Q: What does DFT-r2SCAN give for AlBNP [No. 156] (cell parameters taken from AlBNAs)?
A: The elastic stiffness coefficient c33 is 320.0 GPa, the elastic stiffness coefficient c44 is 87.35 GPa, the ν_H is 0.151, the polycrystalline longitudinal sound velocity is 10.10 km/s, the polycrystalline shear wave velocity is 6.473 km/s and the elastic-constant Debye temperature T_D is 915.5 K.

Task: estimate the DFT-PBE result for Tl5RbCl5Br [Pmmm].
Answer: lattice parameter along the a axis 4.657 Å, cell length b 6.637 Å, lattice parameter c 13.99 Å, ρ 5.242 g/cm³, avg. NN distance r_NN 3.265 Å and shortest Rb–neighbor distance in the first coordination shell 3.318 Å

Task: estimate the SevenNet-l3i5 (machine-learned potential) result for CsLuO6Ti2 [No. 38] (pressurized to 1.5 GPa).
Answer: average volume per atom 13 Å3/atom

Q: What does DFT-PBE give for Cl8HfSn [No. 3] (-1.5% [100] uniaxial strain) (remark: doubtful)?
A: The conduction-band effective mass is 3.31 m₀.

Q: What does MACE-MPA-0 (machine-learned potential) give for PbSc2SnO6 [R32] (remark: without LO-TO splitting)?
A: The highest phonon wavenumber at q = 0 (without LO–TO splitting) is 676 cm⁻¹.

Q: What does PBE+D3 give for AlGaN2 [No. 156] (ε_biax = +2% in the (11-20) plane)?
A: The calculated E_g (direct) is 2.380 eV.

Task: estimate the DFT-PBE result for GaIn3P4 [No. 8] (ε_biax = -0.75% in the (001) plane).
Answer: conduction-band effective mass 0.06 m₀

Task: estimate the WC result for Ni4Rh [No. 166].
Answer: magnetic moment 0.7 μ_B/atom

Task: estimate the DFT-HSE06 result for Ge2HfO8Ti [No. 12].
Answer: calculated E_g (direct) 3.100 eV

Q: What does DFT-PBEsol give for Sn3N4 [Fd-3m] (at 20 GPa)?
A: The ΔH relative to P63/m is -506.4 meV/atom.

Q: What does DFT-PBE give for CoCuNi2 [No. 10] (ε_biax = -3.6% in the (010) plane, all other strains zero)?
A: The magnetic moment is 0.6 μ_B/atom.

Q: What does DFT-PBE give for Cs2RhCl3I3 [R3m]?
A: The enthalpy of formation is -1.1 eV atom⁻¹.

Q: What does rigid-ion Morse (force field) give for titanium orthosilicate (TiSiO4) [No. 5] (ε_biax = +2% in the (010) plane)?
A: The ΔE vs. the undeformed cell is 2.121 meV/atom and the average in-plane normal stress (+ tensile, − compressive) is 1.205 GPa.

Task: estimate the DFT-PBEsol result for CuNi2Sn [No. 160] (ε_biax = +2% in the (0001) plane).
Answer: lattice parameter along the a axis 4.244 Å, lattice parameter c 20.30 Å, ρ 9.429 g/cm³, avg. NN distance r_NN 2.528 Å, shortest Ni–neighbor distance in the first coordination shell 2.502 Å and d_max from Ni to its first coordination shell 2.973 Å

Q: What does DFT-PBE give for PbGe2 [P-3m1]?
A: The calculated bandgap energy is 0.0 eV.

Task: estimate the DFT-r2SCAN result for Li3SbO4 [I4/mmm].
Answer: conduction-band effective mass 0.62 m₀

Q: What does DFT-PBE give for MnPt3 [No. 123] (remark: not the ground state)?
A: The magnetic moment is 0.0 μ_B/atom.
As measured, MnPt3 (Pm-3m) has a saturation moment per atom of 1.01 μB.

Task: estimate the LAK result for Br2CaH12O6 [No. 150] (under uniaxial strain of +1% in the [0001] direction, other dimensions fixed).
Answer: calculated E_g (direct) 4.471 eV

Task: estimate the DFT-r2SCAN result for CoGa3 [No. 136] (+2% [100] uniaxial strain).
Answer: density of states within about 0.4 eV of the Fermi energy 0.364 states/eV per atom

Task: estimate the DFT-PBE result for K3RbNa4S4 [P-43m] (remark: doubtful: it includes the strain energy of another functional's geometry).
Answer: enthalpy of formation -1.0 eV atom⁻¹

Task: estimate the HSE06@PBE result for Ga3In5Te8 [No. 5] (ε_biax = +1.6% in the (100) plane).
Answer: calculated E_g (direct) 0.874 eV

Task: estimate the PW91 result for HfNb2O8Ti [No. 35].
Answer: magnetic moment 0.1 μ_B/atom

Task: estimate the SevenNet-0 (machine-learned potential) result for OSr2Te [No. 166].
Answer: enthalpy of formation -2.0 eV atom⁻¹

Task: estimate the DFT-PBEsol result for L12 Au3Pd.
Answer: elastic stiffness coefficient c44 46.06 GPa, ν_H 0.417, polycrystalline longitudinal sound velocity 3.569 km/s, polycrystalline shear wave velocity 1.344 km/s and elastic-constant Debye temperature T_D 178.1 K